First-principles data

At the rev-vdW-DF2 level, ReAuAgCl6 (R3) shows a volume of 22.9 Å³ per atom.

At the optB88-vdW level, TiMoS4 (P-6m2) (at 6 GPa) shows a density of states at the Fermi level of 0.295 states/eV per atom.

According to DFT-PBEsol, Al2InScO6 (P-3m1) (-1% axial strain in the [11-20] direction) has a lattice constant a of 3.241 Å, a lattice constant c of 11.73 Å, a density of 4.854 g/cm³, a mean distance to the nearest neighbour of 1.924 Å, a shortest distance from Al to its first shell of neighbours of 1.863 Å and a longest distance from Al to its first shell of neighbours of 1.890 Å.

According to PET-OMat-S (machine-learned potential), AlSc2N3 (P-3m1) has an elastic constant C44 of 128.7 GPa.

At the DFT-PBEsol level, Ba4Sb3 (I-43d) (using the Ba4Bi3 cell parameters) shows a mean distance to the nearest neighbour of 3.515 Å and a mean distance from the Sb site to its 8 nearest neighbours of 3.648 Å.

According to MACE-MPA-0 (machine-learned potential), MoW2Si6 (C222) (-1.5% axial strain in the [001] direction) has a lowest optical phonon at the zone centre (negative if imaginary) of 126.9 cm⁻¹.

At the SevenNet-l3i5 (machine-learned potential) level, NbTaLu2O8 (C2) shows a volume of 12.1 Å³ per atom.

Experiment gives BAs (F-43m) a smallest direct gap of 4.12 eV (zinc blende, 300 K, spectroscopic ellipsometry). At the PBE+SOC level, cubic BAs (F-43m) shows a calculated smallest direct gap of 3.073 eV.

According to PET-OMat-S (machine-learned potential), CuIr2 (P4/mmm) has a shear modulus (Hill average) of 63.45 GPa, a Young's modulus (Hill average) of 173.0 GPa, an elastic constant C11 of 350.3 GPa, an elastic constant C12 of 94.49 GPa, an elastic constant C13 of 199.2 GPa and an elastic constant C33 of 217.6 GPa.

According to SevenNet-l3i5 (machine-learned potential), Cr2PI (Pmn2_1) (remark: doubtful; without LO-TO splitting) has a highest zone-center phonon of 483 cm⁻¹.

At the DFT-r2SCAN level, PtNi5Si3 (Amm2) (remark: doubtful: it relaxed to a cell whose proportions differ from the given one's by over 8%) shows a volume of 11.8 Å³ per atom.

At the DFT-PBEsol level, Ni12PtFe2Mn (R-3m) shows a formation energy of -0.07 eV per atom.

At the DFT-PBE level, Al5Ag2Co (P-3m1) (+1.6% axial strain in the [0001] direction) shows a magnetic moment of 0.08 μB per atom.

At the PBE+D3 level, Cd6HgTe7 (R3m) (remark: doubtful: the gap is so narrow that the bands may be inverted) shows a hole mass (harmonic mean over directions) of 0.076 m_e.

According to DFT-PBE, SnCuNi2 (Ama2) ((001)-plane biaxial strain: +1.2%) has a density of states within about 0.2 eV of the Fermi level of 0.602 states/eV per atom.

At the DFT-PBEsol level, Hf4N3 (I4/mmm) (+1.5% strain along [001], no Poisson relaxation) shows a density of states within about 0.2 eV of the Fermi level of 0.422 states/eV per atom, an energy relative to the unstrained cell of 3.365 meV/atom and a uniaxial stress, positive in tension of 6.024 GPa.

At the PBE+D3(BJ) level, K5RbCl6 (C2/m) shows a volume of 31.6 Å³ per atom.

At the DFT-r2SCAN level, TiHfC2 (P4/mmm) shows a volume of 11.4 Å³ per atom.

Experimentally, BiPd (Cmc21) has a = 8.707, b = 7.203, c = 10.662 Å (diffraction, on the paper's own axes). Experimentally, unstrained BiPd (sobolevskite, P63/mmc) has a density of 11.88 g/cm³ (X-ray density). At the DFT-PBE level, BiPd (Cmc21) (+1% biaxial strain in the (001) plane) shows a lattice constant a of 9.013 Å, a lattice constant b of 7.394 Å, a lattice constant c of 10.64 Å, a density of 11.81 g/cm³, a mean distance to the nearest neighbour of 2.898 Å and a shortest distance from Pd to its first shell of neighbours of 2.875 Å.

According to DFT-r2SCAN, Mg2HgCdSe4 (Pmm2) (under +4.5% shear between [010] and [100]) has a calculated band gap of 1.31 eV.

At the DFT-r2SCAN level, CaSrTi2O6 (Pmm2) shows a volume of 11.8 Å³ per atom.

According to DFT-PBEsol, Ni5Co4Fe3 (Pmm2) (under +1.8% shear between [001] and [010]) has a density of states within about 0.4 eV of the Fermi level of 0.888 states/eV per atom, a spin polarisation near the Fermi level of -45.14 %, a largest spin moment on one atom of 2.738 μB, an energy relative to the unstrained cell of 1.570 meV/atom and a shear stress of 2.706 GPa.

At the DFT-PBEsol level, NiSrBaO3 (Imm2) (3 GPa) shows a largest spin moment on one atom of 0.107 μB.

At the MACE-MPA-0 (machine-learned potential) level, GaSc5N6 (C2/m) shows a shear modulus (Hill average) of 135.1 GPa and a Young's modulus (Hill average) of 329.9 GPa.